Measurements on In0.5Ga0.5N (alloy, wurtzite, P63mc) find a band gap of 1.75 eV (film, 295 K, optical absorption). At the HSE06+D3(BJ)-ATM level, a Sc dopant on an In site (ScIn) in GaInN₂ (R-3m) (1 of 7 replaced) shows a computed widest gap near the Fermi level of 1.860 eV and a computed gap between filled and empty levels of 1.860 eV.
At the PBEsol level, neutral H in an interstitial position (Hᵢ) in CdO₈W₂Zn (P2) (cell size N_atoms = 24) (remark: doubtful) shows a largest spin moment on one atom of 0.655 μB.
According to LDA, a two-dimensional crystal of 1T-HfS₂ (P-3m1) (1 layer thick) has an ionization potential of 6.64 eV.
At the PBE+D3(BJ) level, InGaSeTe (P-6m2) shows a computed widest gap near the Fermi level of 0.300 eV and a computed gap between filled and empty levels of 0.300 eV.